DFT results

r2SCAN run on monoclinic Pt2AgAu (P2/m, monoclinic), -1% (001) biaxial strain finished: longest Ag bond length in the first coordination shell = 2.889 angstrom, lattice strain perpendicular to the (001) planes = 0.979 %
rVV10 run on rhombohedral Ca2Rh3Cd (R-3m, rhombohedral) finished: volume per atom = 20 Å³ per atom
HISS run on trigonal ordered GaP0.5As0.5 (P3m1, trigonal) finished: calculated VBM–CBM gap = 2.0 eV [measured: GaP0.5As0.5 (alloy, F-43m): band gap 2.0 eV (300 K)]
AM05 run on layered hexagonal MgMoN2, pressure: 3 GPa finished: calculated VBM–CBM gap = 0.7 eV
PBEsol run on LiO (C2/m) finished: lowest Γ-point phonon frequency excluding acoustic modes (imaginary reported as negative) = 216.0 cm⁻¹, isotropic average of the lattice thermal conductivity tensor at 300 K = 11.82 W/(m K), Tr(κ_L)/3 at 300 K with zero isotopic mass variance = 11.91 W/(m K)
r2SCAN run on tetragonal AuCu (I41/amd, tetragonal) finished: (ρλ)_ab = 9.400 10⁻¹⁶ Ω m², ρλ along the c-axis = 7.408 10⁻¹⁶ Ω m²
r2SCAN run on orthorhombic HgInF5 (Cmcm, orthorhombic) (remark: doubtful) finished: reciprocal of the direction-averaged inverse hole effective mass = 3.019 m0
HSE06 run on NbSi (Pm-3m) finished: mean density of states in a window of roughly ±0.2 eV centred on E_F = 0.595 states/eV per atom, avg. Fermi velocity v_F = 5.919 10⁵ m/s